Compound & Symmetry & System & Method & Remark & Result & measured \\
\hline
ZnAl & R-3m, #166 & (0001) biaxial strain, ε = +3% & DFT (LDA) & - & average DOS within approximately ±0.2 eV of the Fermi level 0.286 states/eV per atom; average Fermi velocity 14.41 10⁵ m/s & - \\
SnO & - & nanosheet, uniaxial ΔL/L0 = +4% along the in-plane direction orthogonal to a shortest lattice vector & DFT-PBEsol & - & CBM effective mass 0.43 m_e & - \\
K3BaSe2I & P4/mmm, #123 & - & DFT-PBEsol & doubtful: differences from other cells or methods may come from unequal k-meshes, smearings or other settings & εs 9.6 & - \\
ordered GaSe0.5S0.5 & - & nanosheet & PET-MAD-S 1.6+D3(BJ) (machine-learned potential) & - & lowest optical phonon frequency at Γ (imaginary shown as negative) 61.85 cm⁻¹ & - \\
W2Mo2STe7 & - & sheet, +0.75% biaxial strain in its plane & PBE+D3(BJ) & - & average DOS within approximately ±0.2 eV of the Fermi level 0.300 states/eV per atom; elastic strain energy 1.225 meV per atom; mean in-plane stress (σxx + σyy)/2 (negative in compression) 1.518 N/m & - \\
ZnS & R3m, #160 & [11-20]–[0001] shear strain: +1.5% & Stillinger-Weber (force field) & - & elastic strain energy 0.286 meV per atom; shear stress σs 0.307 GPa & - \\
NaCl-type GdBi & - & (111) biaxial strain, ε = +0.8% & r2SCAN+D4 & - & net spin moment 3.50 μ_B/atom & - \\
TiNbN2 & Pmm2, #25 & - & vdW-DF-cx & - & formation enthalpy -1.69 eV atom⁻¹ & - \\
BC2N & Pmm2, #25 & (100) biaxial strain, ε = -0.75% & HSE06@PBE & - & calculated bandgap 2.85 eV & unstrained BC2N (phase not stated): band gap = 2.1 eV (indirect, high-resolution EELS) \\
CdS & P6_3mc, #186 & - & r2SCAN+D3(BJ) & without LO-TO splitting & highest phonon wavenumber at q = 0 (without LO–TO splitting) 302 cm⁻¹ & CdS (F-43m): highest zone-centre phonon = 246 cm⁻¹ (film, 4.1 nm, 100 K, in situ resonant Raman) \\
Hf3Zr2S3Se7 & P3m1, #156 & - & r2SCAN+D3(BJ) & - & formation enthalpy -1.66 eV atom⁻¹ & - \\
t-HfO2 & - & - & revTPSS & - & average volume per atom 11.0 Å3/atom & HfO2 (P21/c): volume = 11.53 Å³/atom (diffraction) \\
CO2 & C2, #5 & (001) biaxial strain, ε = -4.5% & DFT-PBEsol & - & calculated minimum direct energy gap 7.805 eV & - \\
LaYAl2O6 & R32, #155 & uniaxial strain ε = -1% along [0001] & DFT-PBE & - & calculated bandgap 4.57 eV & - \\
WSeTe & - & nanosheet & DFT-PBEsol & doubtful & E_vac − E_CBM 3.86 eV & - \\
CSi11 & C222, #21 & - & DFT-r2SCAN & - & ρ_calc 3.122 g/cc; ⟨dNN⟩ 2.371 Å; unit-cell edge length a 2.647 Å; cell length b 6.520 Å; c-axis length 19.79 Å; average C-site bond length (6 nearest neighbors) 2.314 Å & - \\
VMoSi2 & Pmmm, #47 & - & AM05 & - & calculated bandgap 0.00 eV & - \\
ZrWSi2 & Pmmm, #47 & under 9 GPa & r2SCAN+rVV10 & - & average DOS within approximately ±0.2 eV of the Fermi level 0.508 states/eV per atom; average Fermi velocity 5.825 10⁵ m/s & - \\
FeCoB2 & I-4m2, #119 & (001) biaxial strain, ε = -0.75% & DFT-PBE & - & strain perpendicular to the (001) plane 0.510 % & - \\
BaNiS2 & P4/nmm & +1% uniaxial strain along [001] & DFT-PBE & - & average DOS within approximately ±0.2 eV of the Fermi level 0.501 states/eV per atom; elastic strain energy 0.568 meV per atom; uniaxial stress (tension positive) 0.925 GPa & - \\
CdPbSSe & R3m, #160 & +1.5% biaxial strain in (11-20), no Poisson relaxation & PBE0@PBE & - & calculated minimum direct energy gap 1.931 eV & - \\
NbWSe4 & P-6m2, #187 & - & vdW-DF-cx & - & average DOS within approximately ±0.2 eV of the Fermi level 0.461 states/eV per atom & - \\
SnMoS4 & P-6m2, #187 & (0001) biaxial strain, ε = -0.75% & DFT (LDA) & - & elastic strain energy 1.753 meV per atom; mean in-plane stress σ∥ (positive = tensile) -2.024 GPa & - \\
HfPtS4 & P2/m, #10 & (100) biaxial strain, ε = -1% & PBE+D3(BJ) & without LO-TO splitting & highest phonon wavenumber at q = 0 (without LO–TO splitting) 351 cm⁻¹ & - \\